First-principles data

| Compound | Space group | System | Theory | Remark | Result | experimental value |
|---|---|---|---|---|---|---|
| ScTe | P6₃/mmc | point defect S_Te (site 2 of 2), doped with 6.25% sulfur | DFT (r2SCAN) | - | length of lattice vector a 4.098 Å; c lattice constant 13.75 Å; mean distance between the dopant and its 6 nearest neighbours 2.667 Å; relative variation of the volume per atom -1.638 % | - |
| SnBa₄P | P4/mmm | - | r2SCAN+SOC | - | DOS within ~0.2 eV of EF 0.589 states/eV per atom | - |
| In₃Zn₄La₂Mg | C222 | point defect Cd_In (4-fold site), 1 out of 9 | hybrid DFT (HSE06) | doubtful: it includes the strain energy of another functional's geometry | ΔE_sub 0.5 eV | - |
| (100)-oriented SnPt₂Y₂ surface | P4/mbm | 11.4 Å thick film | DFT (LDA) | doubtful: it includes the strain energy of another functional's geometry | surface formation energy 1.6 J m-2 | - |
| NaTaBr6 | C2/m | sheet, 2 layers | DFT (LDA) | - | electron affinity 5.2 eV | - |
| Os₂USi₂ | C2/m | point defect Va_Si⁰, calculated in a cell of 30 atoms | DFT-PBEsol | - | average displacement of first-nearest-neighbor atoms away from the defect site -0.256 Å; largest displacement of a host atom 0.504 Å | - |
| Ir₃Ca₅O₁₂ | P6̄2m | point defect Hf_Ca (7-fold site), 1 out of 10 | mBEEF | doubtful: the average over energy may be far from the value at the Fermi level itself, and can even change the other way | DOS within ~0.4 eV of EF 0.459 states/eV per atom | - |
| Zn₂Cd₂MgO₅ | Cm | point defect Fe_Zn (site 2 of 2), 1 out of 6 | DFT (r2SCAN) | - | length of lattice vector a 11.12 Å; length of lattice vector b 3.335 Å; c lattice constant 8.337 Å; mean distance between the dopant and its 4 nearest neighbours 1.905 Å; relative variation of the volume per atom 0.564 % | - |
| Sc₂MgCSb | P4/mmm | point defect Cᵢ⁰, calculated in a cell of 30 atoms | hybrid DFT (HSE06) | - | DOS within ~0.4 eV of EF 0.260 states/eV per atom | - |
| (0001)-oriented Fe surface | R3̄m | 3.9 Å thick film | DFT (LDA) | doubtful: it includes the strain energy of another functional's geometry | surface formation energy 3.3 J m-2 | Fe (Im-3m): mean surface energy 1.95 J/m² (in ultra high vacuum or helium) |
| (110)-oriented Ga₄Mg₂Ca₃ surface | C2/m | 12.4 Å thick film | BEEF-vdW | doubtful: it includes the strain energy of another functional's geometry | surface formation energy 0.8 J m-2 | - |
| D019 SnFe₃ | - | point defect Zn_Fe, 1 out of 18 | r2SCAN+rVV10 | - | DOS within ~0.4 eV of EF 0.528 states/eV per atom; spin polarization near the Fermi level -33.26 %; total spin magnetic moment of the cell 45.6 μB; largest atomic spin magnetic moment 2.827 μB | - |
| BiSbSeTe2 | - | neutral Sb vacancy (site 3 of 3) in a sheet, 30-atom cell | DFT (r2SCAN) | doubtful: the cell, or its vacuum, may be too small for this result | geometric thickness (center to center of the outermost atoms) 7.501 Å; average displacement of first-nearest-neighbor atoms away from the defect site 0.279 Å; largest displacement of a host atom 0.853 Å | - |
| Zr4ZnInC2 | P-6m2 | - | r2SCAN+SOC | - | DOS within ~0.4 eV of EF 0.519 states/eV per atom | - |
| RhMo₂Ta₃ | P4/mmm | point defect Cr_Mo, 1 out of 8 | DFT (r2SCAN) | - | length of lattice vector a 3.208 Å; c lattice constant 9.509 Å; mean distance between the dopant and its 14 nearest neighbours 2.931 Å; relative variation of the volume per atom -1.004 % | - |
| AlBaLiF₆ | P312 | - | hybrid DFT (HSE06) | - | calculated Eg (direct) 9.325 eV | - |
| (010)-oriented Pt₃S₂Se₂Te₂ surface | Cm | 7.7 Å thick film | DFT-PBEsol | - | average distance from each atom to its closest neighbor 2.404 Å; extent of the slab's atomic coordinates along the surface normal 6.722 Å; smallest interatomic separation 2.248 Å | - |
| Ca2CuGa3Al4 | P-4m2 | neutral Ca vacancy, 30-atom cell | hybrid DFT (HSE06) | - | DOS within ~0.4 eV of EF 0.247 states/eV per atom | - |
| MgHfTi2C | P4/mmm | - | DFT (r2SCAN) | - | DOS within ~0.4 eV of EF 0.560 states/eV per atom | - |
| anti-ReO3-type Na₃N | - | - | MACE-MPA-0 (machine-learned potential) | - | volume per atom 27 Å^3/atom | volume 26.37 Å³/atom (293 K, diffraction) |
| PtPd3 | P-6m2 | - | r2SCAN+SOC | - | DOS within ~0.4 eV of EF 1.603 states/eV per atom | - |
| Cu2ZnSiSe4 | Pmn21 | Sb substituting for Cu, 1 in 8 | DFT (r2SCAN) | doubtful: the cells may differ in a second way, such as a distortion that only some of them made, so their differences needn't come from the stated change | mean distance between the dopant and its 4 nearest neighbours 2.715 Å | - |
| La3Pt2NiSn3 | P-62m | - | DFT-PBEsol | - | bulk modulus B0 100 GPa | - |
| (101̄0)-oriented Rh₂MoTi₃ surface | P3̄m1 | 7.5 Å thick film | DFT-PBEsol | - | work function Φ 3.7 eV | - |
| La₂MgGe₂ | P4/mbm | point defect Ge_Mg⁰, pure-element reservoirs, 30-atom supercell | DFT (r2SCAN) | - | ΔEf 0.5 eV | - |
| (100)-oriented alpha-WB surface | - | 6.2 Å thick film | DFT-PBEsol | - | surface formation energy 4.0 J m-2 | - |
| PtMoHf₂Si₂ | Pmc2₁ | - | MACE-MPA-0 (machine-learned potential) | - | softest optical mode frequency at q = 0 (negative if unstable) 80.29 cm^-1 | - |
| hexagonal GaTe | - | point defect Rh_Te, 1 out of 16 | r2SCAN+D3(BJ) | - | length of lattice vector a 4.053 Å; c lattice constant 16.30 Å; mean distance between the dopant and its 3 nearest neighbours 2.381 Å; relative variation of the volume per atom -4.880 % | - |
| (010)-oriented Cu₂GeS₂Se surface | Imm2 | 11.2 Å thick film | DFT-PBEsol | - | work function Φ 4.6 eV | - |
| InSc₄Y₂N₇ | R3̄m | point defect Va_Sc⁰ (site 2 of 2), calculated in a cell of 42 atoms | DFT-PBEsol | doubtful | total spin magnetic moment of the cell 0.108 μB; largest atomic spin magnetic moment 0.018 μB | - |
| (001)-oriented TiCsTe₂ surface | C2/c | 11.8 Å thick film | r2SCAN+D3(BJ) | - | largest atomic spin magnetic moment 1.014 μB | - |
| PdZr₂Si₂ | Immm | point defect Va_Si⁰, calculated in a cell of 35 atoms | DFT (LDA) | - | DOS within ~0.4 eV of EF 0.657 states/eV per atom | - |